Calculated properties

Crystal, Space group, Case, Functional, V/N [Å³/atom], experiment
Ir2NdGe2, P4/nmm, -, r2SCAN meta-GGA, 18, -
TiCd4Ag8Si3S16, I-4m2, -, r²SCANh, 23, -
Cd2P2O7, C2/c, -, r2SCAN meta-GGA, 12, "Cd2P2O7 (P-1): volume 12.12 Å³/atom (292 K, diffraction)"
La3Ni4P4O2, I4/mmm, -, DFT (PBEsol), 16, -
C15 V2Zr, Fd-3m, non-spin-polarized, r2SCAN meta-GGA, 16, V2Zr (Fd-3m): volume 17.01 Å³/atom (diffraction)
CrScTeO6, P321, -, r2SCAN meta-GGA, 11, -
Ag8Hg4Sn3TcSe16, Cm, -, r²SCAN+rVV10, 27, -
Cu2ZnSiTeSe3, P1, -, r2SCAN meta-GGA, 22, -
La4Ba3O9, R3, -, HSE06 hybrid DFT, 20, -
Sr2Ta2O7, Cmcm, -, r²SCAN+rVV10, 14, Sr2Ta2O7 (Cmc21): volume 13.84 Å³/atom (diffraction)
MnNa2O3, C2/m, -, r²SCAN+rVV10, 10, -
Zn3Hf3N, Fd-3m, -, DFT (PBEsol), 15, -
Nb3Be3C, Fd-3m, -, r2SCAN meta-GGA, 13, -
SnNbTi, Cmcm, non-spin-polarized, r2SCAN meta-GGA, 19, -
NaC5H2O5N3·2H2O, P21/m, -, HSE06 hybrid DFT, 11, "volume 10.46 Å³/atom (295 K, diffraction)"
Cd8Mg7GeSe8S8, Cm, -, HSEsol, 25, -
spinel Rh2ZnO4, -, -, r2SCAN meta-GGA, 11, volume 11.12 Å³/atom (diffraction)
wurtzite-derived orthorhombic SnZnN2, Pna2_1, -, HSE06 hybrid DFT, 13, -
Ga2FeF9, P-3m1, -, r²SCAN+rVV10, 14, -
Cu2BaTe2, Pnma, -, r2SCAN meta-GGA, 26, -
Y6WO12, R-3, -, HSE06 hybrid DFT, 13, volume 13.48 Å³/atom (diffraction)
IrYSi3, I4mm, -, r2SCAN meta-GGA, 17, -
GaPd, P2_13, -, DFT-LDA, 14, "volume 14.68 Å³/atom (295 K, diffraction)"
LiBaNi(AsO4)2, P1, -, r²SCAN+U, 13, -
Ba7SrCr8F40, P1, -, r²SCAN+U, 14, -
Ga4Rh5Fe, R-3m, -, r2SCAN meta-GGA, 13, -
SrCoSi, P4/nmm, -, r2SCAN meta-GGA, 23, -
CrTa44B90, C2/m, -, r2SCAN meta-GGA, 9, -
V2TaC2, P-3m1, non-spin-polarized, r2SCAN meta-GGA, 11, -
Sn2Cu, Fm-3m, -, r²SCAN+rVV10, 22, -
AlCl3, C2/m, -, r2SCAN meta-GGA, 23, volume 22.09 Å³/atom (diffraction)
Zn5SeS4, I-4m2, -, r2SCAN meta-GGA, 20, -